Simulation summary

Formula	Space group	Functional	Volume [Å³/atom]	expt.
Cd3V2O8	P-1	DFT (r2SCAN)	13	-
NiScC2	Amm2	DFT (r2SCAN)	11	-
YNi2B2	C2/c	DFT (r2SCAN)	12	-
Th4Mn2Sb3N4	I4/mmm	DFT (r2SCAN)	22	-
VCo2O4	P4_1	r2SCAN+U	11	-
PtTl4S2Cl2	Pbam	DFT (r2SCAN)	26	-
AlPO4-34	R-3	DFT (r2SCAN)	23	AlPO4 (P3121): volume = 12.89 Å³/atom (diffraction)
Be3FeMn2	Cm	DFT (r2SCAN)	10	-
vacancy-ordered double perovskite PbCs2Cl6	Fm-3m	DFT (PBE)	36	volume = 31.39 Å³/atom (diffraction)
NbPaN2	Pnma	DFT (r2SCAN)	13	-
PbPt5Re4	Cmmm	DFT (PBE)	16	-
BaLi4	I4/mmm	DFT (PBE)	31	BaLi4 (P63/mmc): volume = 30.88 Å³/atom (293 K, diffraction)
HgBr2	Cmc2_1	r2SCAN+rVV10	32	volume = 32.73 Å³/atom (diffraction)
TaICl3	Immm	r2SCAN+rVV10	28	-
InSBr	P2_1/m	DFT (r2SCAN)	28	-
BaMgPt	Pnma	DFT (r2SCAN)	27	-